Simulation summary

formula	space group	measured	theory	average volume per atom [Å³/atom]
TiNiCuIn	F4̄3m	-	LDA	13.6
InGa₂N₂Sb	Cm	-	GGA-PBEsol	18.9
CaTaNO₂	P4mm	-	r²SCAN	13.4
NaZnSb	F-43m	NaZnSb (P4/nmm): volume = 24.61 Å³/atom (diffraction)	MACE-MPA-0 (machine-learned potential)	25.5
LaSr4	R-3m	-	GGA-PBEsol	46.6
Nb₂Ti₃Mn	R3̄m	-	r²SCAN	16.2
SrCAs₂	R3̄m	-	GGA-PBEsol	33.1
Si₂CN₄	Aea2	-	GGA-PBEsol	13.4